Simulation summary

CsCl-type ruthenium aluminide by r2SCAN → bulk modulus 223 GPa [observed: bulk modulus = 208 GPa]
double perovskite cesium sodium iron chloride (space group Fm-3m) by MS2 → energy of formation -1.66 eV per atom
C15 LuRh2 by PBEsol → energy of formation -0.73 eV per atom
Tl2SeO4 (space group Pnma) by r2SCAN → energy of formation -0.91 eV per atom [observed: formation enthalpy = -0.935 eV/atom (298 K)]
Zn2Mo3O8 (space group P63mc), structure from r2SCAN with a Hubbard U correction by GLLB-SC → computed least direct gap 2.72 eV [observed: smallest direct gap = 1.9 eV (single crystal, photoelectrochemical photocurrent spectrum)]
CaC2-type barium peroxide by HSEsol → computed band gap 3.53 eV
ilmenite NiTiO3 (space group R-3) by vdW-DF-cx → energy of formation -2.19 eV per atom [observed: formation enthalpy = -2.4924 eV/atom (298 K)]
cubic iron disulfide by optB88-vdW → lattice constant a 5.432 Å [observed: a = 5.405 Å (pyrite)]
uvarovite (Ca3Cr2Si3O12) by r2SCANh → lattice constant a 11.978 Å [observed: a = 11.999 Å (garnet, 299 K, X-ray diffraction)]
α-phosphorus sesquisulfide (space group Pnma) by HSE06+D3 → energy of formation -0.12 eV per atom [observed: formation enthalpy = -37 kcal/mol (298 K)]
K3Cr2P3S12 (space group P21/c) by PBE (remark: it relaxed far from the starting structure; in its own antiferromagnetic order) → net moment 0.00 μB per atom
NdB4 (neodymium tetraboride) (space group P4/mbm) by B3LYP → volume 10.9 Å³ per atom [observed: volume = 10.56 Å³/atom (diffraction)]